{"compound": "moissanite-6H (silicon carbide)", "system": "initial space group P63mc, form 2", "method": "mBJ", "calculated bandgap [eV]": 2.96, "lab value": "band gap = 3.0 eV (6H, 298 K)"}
{"compound": "LaFCl2", "space_group": "P63/mmc", "method": "HSE06+D3", "remark": "doubtful: two programs disagree under rev-vdW-DF2", "calculated bandgap [eV]": 6.04}
{"compound": "Ba2LaBiO6", "space_group": "C2/m", "method": "SOGGA", "calculated bandgap [eV]": 2.07, "lab value": "optical gap = 1.77 eV (monoclinic double perovskite, powder, diffuse reflectance)"}
{"compound": "Co2Pd2Ni3", "space_group": "Imm2", "method": "PBEsol+DMFT", "calculated bandgap [eV]": 0.00}
{"compound": "C14H24Pb2", "space_group": "C2/m", "method": "HISS", "calculated bandgap [eV]": 5.94}
{"compound": "CdZn5Se4Te2", "space_group": "P31m", "system": "under biaxial strain of +1.6% in the (0001) plane", "method": "HSE06", "calculated bandgap [eV]": 1.85}
{"compound": "bismuth oxytelluride (Bi2O2Te)", "space_group": "I4/mmm", "method": "HSE06", "remark": "doubtful", "calculated bandgap [eV]": 0.44}
{"compound": "BaAlBO3F2", "space_group": "P6_3/m", "system": "12 GPa", "method": "LDA", "calculated bandgap [eV]": 7.00, "lab value": "BaAlBO3F2 (P-62c) at ambient pressure: optical gap = 7.52 eV (UV absorption edge)"}